DFT results

SnSeTe (P1, no. 1), on the lattice of WSeTe; rev-vdW-DF2; mean NN distance 2.676 Å; average of the 8 shortest interatomic distances from the Sn site 3.075 Å
hexagonal HfB2, +1% uniaxial strain along [1-100]; DFT (PBEsol); N(E) within ~0.2 eV of E_F 0.106 states/eV per atom; strain energy 1.613 meV per atom; tension-positive uniaxial stress 5.655 GPa
Zr4NbC4 (I4/m); DFT (r2SCAN); single-crystal elastic constant C33 358.9 GPa; single-crystal elastic constant C44 109.2 GPa; Poisson's ratio (Voigt–Reuss–Hill average) 0.235; polycrystalline longitudinal sound velocity 7.433 km s⁻¹; isotropic aggregate V_S 4.372 km s⁻¹; Debye temperature derived from elastic moduli 597.1 K
Zr4NbN4 (I4/m); WC (remark: doubtful: it includes the strain energy of another functional's geometry); E_form -1.7 eV per atom
scandium indium nitride (Sc4In3N7) (I4/mmm, no. 139), +0.5% biaxial strain in the (001) plane; DFT (PBEsol); average volume per atom 12 Å³/atom
Pd2AlSn intermetallic (P2_1/c, no. 14), -1.6% uniaxial strain along [001]; DFT (PBEsol); N(E) within ~0.4 eV of E_F 0.275 states/eV per atom; strain energy 1.291 meV per atom; tension-positive uniaxial stress -1.615 GPa
ordered NiSn0.25Si0.75 (Cmm2, no. 35); DFT (r2SCAN); N(E) within ~0.2 eV of E_F 0.273 states/eV per atom; polycrystalline shear modulus in the Voigt-Reuss-Hill approximation 61.54 GPa; VRH Young's modulus 163.6 GPa; Poisson's ratio (Voigt–Reuss–Hill average) 0.329; polycrystalline longitudinal sound velocity 5.812 km s⁻¹; isotropic aggregate V_S 2.933 km s⁻¹
Sc3FeIn intermetallic (Pm-3m, no. 221), on the lattice of La3FeIn; DFT (r2SCAN); magnetic moment 0.0 μ_B/atom
vanadium iridium germanide (VIr4Ge3) (I4/mmm, no. 139); PET-OMat-S (machine-learned potential); wavenumber of the lowest-lying optical phonon at the Brillouin zone centre (negative if imaginary) -37.25 cm⁻¹
niobium aluminum nitride (Nb3AlN) (Cmcm, no. 63); SCAN+rVV10 (remark: doubtful: it includes the strain energy of another functional's geometry); E_form -0.8 eV per atom
Al6Ba4O12S (I-43m, no. 217); DFT (PBEsol); bulk modulus B_0 85 GPa
V3Te2Se4 (Cm), -1% uniaxial strain along [010]; rev-vdW-DF2; average volume per atom 21 Å³/atom
alpha′-Ag3In (Pm-3m); PET-OMat-S (machine-learned potential); average volume per atom 19 Å³/atom [lab value: volume = 17.79 Å³/atom (diffraction)]
SiN2 (Pa-3), +2.4% biaxial strain in the (001) plane; DFT (LDA) (remark: doubtful); directional harmonic mean hole mass ⟨1/m_h*⟩⁻¹ 0.718 m₀
Pd2CuIn intermetallic (P4/mmm, no. 123); MS1; E_form -0.4 eV per atom
C6HCl2N3O6 (C2, no. 5); HSE06+D3; average volume per atom 14 Å³/atom
tantalum niobium arsenide (TaNb5As6) (Amm2, no. 38); DFT (PBEsol); average volume per atom 17 Å³/atom
AlMo5 intermetallic (Cmmm, no. 65), -0.75% biaxial strain in the (010) plane; DFT (r2SCAN); longest Mo bond length in the first coordination shell 3.294 Å; strain perpendicular to the (010) plane 0.803 %
BeAg2SiTe3S (P1); DFT (PBEsol); E_form -0.2 eV per atom
Rb2SCl4Br2 (I4/mmm); DFT (PBEsol) (remark: without LO-TO splitting); highest Γ-point phonon frequency 341 cm⁻¹
SrO6Br2 (C2/c), on the lattice of BaO6Br2; DFT (PBEsol) (remark: doubtful: two programs disagree under PBEsol); conduction-band effective mass 1.43 m₀
GeSn2Se2Te (Fmm2, no. 42); PET-OMat-S (machine-learned potential); average volume per atom 28 Å³/atom
barium aluminum vanadium oxide (BaAl2V2O8) (P-3, no. 147); SCAN; magnetic moment 0.2 μ_B/atom
Y3FeMg5 intermetallic (P-62m, no. 189); DFT (PBEsol) (remark: not the ground state; without LO-TO splitting); highest Γ-point phonon frequency 259 cm⁻¹
Pb7STe6 (C2/m, no. 12), +0.5% biaxial strain in the (001) plane; DFT (r2SCAN); average volume per atom 34 Å³/atom
cobalt platinum arsenide (CoPtAs) (P4/nmm, no. 129); DFT (r2SCAN); crystal density 13.22 g/cm³; mean NN distance 2.345 Å; unit-cell edge length a 3.723 Å; c-axis lattice parameter 5.961 Å; mean radius of the first coordination shell around the platinum site 2.407 Å
lithium niobium ruthenium silicide (LiNbRuSi) (F-43m, no. 216); DFT (LDA) (remark: without LO-TO splitting); highest Γ-point phonon frequency 475 cm⁻¹
CdPb3Zn4Se8 (P3m1); DFT (r2SCAN); directional harmonic mean hole mass ⟨1/m_h*⟩⁻¹ 0.453 m₀
Mg2GeO4 (C2/m), on the lattice of Mg2SnO4; CAM-B3LYP (remark: doubtful: a control may not isolate what it is meant to, or may not be quite as described); theoretical bandgap energy 7.6 eV [lab value: Mg2GeO4 (spinel, Fd-3m): optical gap = 5.1 eV (film, spectroscopic ellipsometry)]
uranium gold germanide (UAu2Ge2) (I4/mmm, no. 139); DFT (r2SCAN) (remark: not the ground state); E_form -0.3 eV per atom
scandium silicide (ScSi2) (P6/mmm, no. 191); DFT (LDA); E_form -0.5 eV per atom
TiWMn4 intermetallic (F-43m, no. 216); WC; N(E) within ~0.2 eV of E_F 1.608 states/eV per atom